Simulation summary

compound	space group	method	computed optical gap E_opt from G_0W_0 plus the Bethe-Salpeter equation [eV]	G0W0-BSE energy of the first direct exciton [eV]	computed excitonic binding energy entering the optical bandgap [eV]	experiment
Cs2NaInCl6	Fm-3m	G0W0 with the Bethe-Salpeter equation (from r2SCAN)	5.19	5.19	1.04	optical gap 4.9 eV (powder, UV-vis absorption)